{"compound": "Al2GaAs3", "space_group": "I-4m2", "system": "(100) facet, 10.1 Å film", "method": "DFT-HSE06", "calculated lowest direct band-gap energy E_dir [eV]": 1.893}
{"compound": "Ag2F", "space_group": "P-3m1", "system": "(10-10) surface, 7.5 Å film", "method": "MS2", "DOS near EF (about ±0.2 eV) [states/eV per atom]": 0.150}
{"compound": "Ti2Te2P", "space_group": "R-3m", "system": "sheet, 2 layers", "method": "rev-vdW-DF2", "calculated energy gap [eV]": 0.00, "lab value": "bulk Ti2Te2P (rhombohedral tetradymite type, R-3m): band gap 0 eV (metallic, no gap)"}
{"compound": "Ba2ZrSnO6", "space_group": "P4/mmm", "method": "MACE-MPA-0 (machine-learned potential)", "bulk modulus K [GPa]": 138}
{"compound": "Co4ZrCaSi4", "space_group": "C2/m", "system": "(010) facet, 7.6 Å film", "method": "DFT-PBEsol", "surface formation energy [J m⁻²]": 2.37}
{"compound": "BP", "system": "(110)-oriented slab, about 10 Å thick, with As for the outermost P", "method": "vdW-DF-cx", "E_vac − E_VBM [eV]": 5.29}
{"compound": "MoIr", "space_group": "P-6m2", "system": "(11-20) surface, 9.6 Å film", "method": "SCAN", "calculated energy gap [eV]": 0.00, "lab value": "bulk MoIr (Pmma): band gap 0 eV (a metal, no gap)"}
{"compound": "SnGeSeTe", "space_group": "R3m", "system": "(11-20) facet, 4.2 Å film", "method": "DFT-PBE", "remark": "doubtful: it includes the strain energy of another functional's geometry", "surface formation energy [J m⁻²]": 0.17}
{"compound": "GaInS2", "space_group": "P6_3mc", "system": "nanosheet, 3 layers", "method": "PBE+D3(BJ)", "remark": "doubtful", "E_vac − E_VBM [eV]": 6.32}
{"compound": "MoTe2", "system": "sheet", "method": "DFT-r2SCAN", "E_vac − E_VBM [eV]": 4.99}
{"compound": "Sn2Ir", "space_group": "Fm-3m", "system": "(110) facet, 11.2 Å film", "method": "WC", "remark": "doubtful: it includes the strain energy of another functional's geometry", "surface formation energy [J m⁻²]": 1.05}
{"compound": "GaBiO3", "space_group": "R3c", "method": "DFT-PBEsol", "calculated lowest direct band-gap energy E_dir [eV]": 3.237}
{"compound": "CoFeBeSi", "space_group": "F-43m", "method": "SevenNet-0 (machine-learned potential)", "Hill shear modulus [GPa]": 60.23, "isotropic Young's modulus in the Voigt–Reuss–Hill (VRH) scheme [GPa]": 164.8, "C11 [GPa]": 262.3, "C12 [GPa]": 180.4, "C44 [GPa]": 78.01, "Poisson's ratio νH in the Hill approximation": 0.368}
{"compound": "CaCdNi5Zn5", "space_group": "P3m1", "method": "RPBE", "DOS near EF (about ±0.4 eV) [states/eV per atom]": 0.698}
{"compound": "CoPd2Ni", "space_group": "Pmm2", "system": "(110) surface, 10.6 Å film", "method": "RPBE", "DOS near EF (about ±0.2 eV) [states/eV per atom]": 1.197, "spin polarization near EF [%]": -71.00, "maximum site-projected spin moment [Bohr magnetons]": 2.018}
{"compound": "MoCaS2Cl", "space_group": "I-4m2", "system": "(100) facet, 5.7 Å film", "method": "DFT-PBE", "DOS near EF (about ±0.2 eV) [states/eV per atom]": 0.444}